Computed values

At the PBEsol level, ordered Ge1.5Si1.5N4 in P-6, No. 174 (-1.2% (0001) biaxial strain) shows a calculated energy gap of 3.32 eV.
At the PBEsol level, Ag6CTe in P-6m2 shows a calculated energy gap of 0.00 eV.
At the HSE06@PBE level, GeF2 in Pnma (-1.5% uniaxial strain along [010]) shows a calculated energy gap of 5.20 eV.
At the r²SCAN level, a freestanding sheet of Bi2Sb4Te9 shows a calculated energy gap of 0.95 eV.
In the lab, InAs0.5Sb0.5 (alloy, zinc blende, F-43m) shows a band gap of 0.11 eV (film, 5 K, magneto-infrared transmission). According to HSE03, ordered InAs0.5Sb0.5 in P3m1, No. 156 (uniaxial strain ε = +1.5% along [0001]) has a calculated energy gap of 0.00 eV.
According to PBEsol, CdHgZn2S4 in P1 (P1 order with 58% unlike pairs) has a calculated energy gap of 0.91 eV.
In the lab, In0.5Ga0.5P (alloy, F-43m) at ambient pressure shows a band gap of 1.9 eV (295 K). At the HSE06@PBE level, ordered In0.5Ga0.5P in Cm, No. 8 (at 1.5 gigapascals) shows a calculated energy gap of 2.01 eV.
According to PBEsol, O5Y2Zr in Cmcm, No. 63 has a calculated energy gap of 4.26 eV.